Simulation summary

| compound | space group | functional | atomic volume [Å³ per atom] | measured |
|---|---|---|---|---|
| trigonal SbSeI | P3m1 | r2SCAN+rVV10 | 32.8 | SbSeI (Pnma): volume 31.15 Å³/atom (diffraction) |
| ScGaO3 | P63/mmc | r²SCAN | 11.0 | - |
| orthorhombic CsLiHf2S5 | Cmcm | r2SCAN+rVV10 | 24.7 | - |
| orthorhombic Sc2Te3 | Immm | r2SCAN+rVV10 | 30.0 | Sc2Te3 (Fddd): volume 29.41 Å³/atom (298 K, diffraction) |
| C15 TaV2 | Fd-3m | PBEsol | 14.6 | volume 15.29 Å³/atom (diffraction) |
| cubic ZrIr3B | Pm-3m | r²SCAN | 14.3 | - |
| LiAl2 | I4/mmm | PBE | 16.7 | - |
| hexagonal CaAg2Al3 | P6/mmm | r²SCAN | 19.2 | - |
| trigonal Au2Sb4Te3 | P-3m1 | r²SCAN | 27.5 | - |
| K2TeI4 | P4/mmm | r2SCAN+rVV10 | 43.5 | - |
| Ag2ZnTeI2 | P3m1 | r²SCAN | 32.7 | - |
| rhombohedral Na2Sr2O3 | R-3m | r2SCAN+rVV10 | 15.5 | - |
| Nd3NbO7 | C2221 | r²SCAN | 14.7 | Nd3NbO7 (Cmcm): volume 14.20 Å³/atom (diffraction) |
| rhombohedral RbK3Nb3SbO12 | R-3m | PBE0 | 14.7 | - |
| cubic K2NaIrF6 | Fm-3m | r2SCAN+rVV10 | 14.4 | - |
| cubic Li2HgSn | F-43m | r²SCAN | 19.3 | - |